At the WC level, HfZn in Pm3̄m shows an incompressibility of 128 GPa.
At the GGA-PBE level, Ti in Fm-3m shows an atomic volume of 18 A^3/atom. Measurements on Ti (P63/mmc) find a volume of 17.66 Å³/atom (diffraction).
At the r²SCAN level, Sn2Ge3 in Cm (+1.5% biaxial strain in the (001) plane) shows a computed band gap Eg of 0.0 eV.
According to GGA-PBEsol, ordered Hf₀.₇₅Zr₀.₂₅O₂ in Amm2 has an atomic volume of 11 A^3/atom.
According to r²SCAN, Mg5ZnS6 in C2/m (+1% uniaxial strain along [100]) has a distance from sulfur to the furthest atom in its first coordination sphere of 2.619 Å and a mean transverse strain ε_trans of -0.221 %.
According to GGA-PBEsol, TaNb3O8 in Pmmm (+0.5% biaxial strain in the (001) plane) has a near-Fermi-level density of states (DOS, window half-width ≈ 0.4 eV) of 0.472 states/eV per atom, an E(ε) − E(0) of 0.914 meV atom⁻¹ and an average in-plane stress (tensile positive) of 2.920 GPa.
According to GFN1-xTB (tight binding), β-Si₃N₄ in P6₃/m (-2% (101̄0) biaxial strain) has a mh* (harmonic average over directions) of 1.726 m_0, an E(ε) − E(0) of 10.06 meV atom⁻¹ and an average in-plane stress (tensile positive) of -7.236 GPa.
At the r²SCAN level, BaSrTi₂O₆ in P4/mmm (+2.4% strain along the [100] axis, no transverse cell relaxation) shows a mean distance to the closest neighbouring atom of 2.148 Å, a minimum distance from Ba to its nearest neighbors of 2.795 Å and a distance from barium to the furthest atom in its first coordination sphere of 2.862 Å.